{"compound": "ScAlN2", "space_group": "P4/mmm", "method": "DFT-PBEsol", "atomic volume [Å3/atom]": 10}
{"compound": "Au2Bi", "space_group": "Fd-3m", "system": "at 2 GPa", "method": "DFT-PBEsol", "atomic volume [Å3/atom]": 21, "observed": "Au2Bi (Fd-3m) at ambient pressure: volume 20.87 Å³/atom (diffraction)"}
{"compound": "MoSi2-type Ti2Pd", "space_group": "I4/mmm, no. 139", "method": "DFT-PBEsol", "resistivity ρ at 300 K [μΩ cm]": 15}
{"compound": "α-tin", "method": "DFT-PBEsol", "atomic volume [Å3/atom]": 35, "observed": "volume 34.19 Å³/atom (diffraction)"}